DFT results

r²SCAN run on ZrTiBi (space group #139) finished: ⟨V_Bader⟩(Zr) = 18.6 Å3, ⟨V_Bader⟩(Ti) = 14.9 Å3, ⟨V_Bader⟩(Bi) = 32.5 Å3
r²SCAN run on Ba2PdGe3 (space group #69) finished: reflectivity at 450 nm = 40 %, reflectivity at 550 nm = 36 %, reflectivity at 633 nm = 35 %, reflectivity at 650 nm = 35 %
r²SCAN run on TaFeRuZn (space group #216) finished: bulk elastic modulus = 193 GPa
r²SCAN run on BaSrZn (space group P4/mmm) finished: mean atomic volume = 41 Å³ per atom
r²SCAN run on ScMg4Cu5 (space group #123) finished: unscreened plasma frequency = 6.46 eV, rms Fermi velocity ⟨v_F²⟩^(1/2) = 8.20 ×10⁵ m/s, ρλ = 10.1 ×10⁻¹⁶ Ω m², minimum plasma frequency = 5.95 eV, ω_p,max = 6.70 eV, figure of merit ρλ along the optimal transport axis = 9.29 ×10⁻¹⁶ Ω m²
r²SCAN run on LaCu2As2O4Se2 (space group C2/m) finished: La 5d partial density of states at the Fermi level per eV per La atom = 0.004, La 4f partial density of states at the Fermi level per eV per La atom = 0.002, Cu 3d partial density of states at the Fermi level per eV per Cu atom = 0.50, As 4s partial density of states at the Fermi level per eV per As atom = 0.011, As 4p partial density of states at the Fermi level per eV per As atom = 0.026, O 2p partial density of states at the Fermi level per eV per O atom = 0.015
r2SCAN+rVV10 run on C2H14N6O6P2Zn (space group Fdd2) finished: mean atomic volume = 10 Å³ per atom [measured: volume = 10.20 Å³/atom (298 K, diffraction)]
r²SCAN run on ZrIr3Al2 (space group #123), 193Ir Mössbauer spectroscopy finished: average Mössbauer isomer shift (IS) referenced to iridium metal = 0.16 mm/s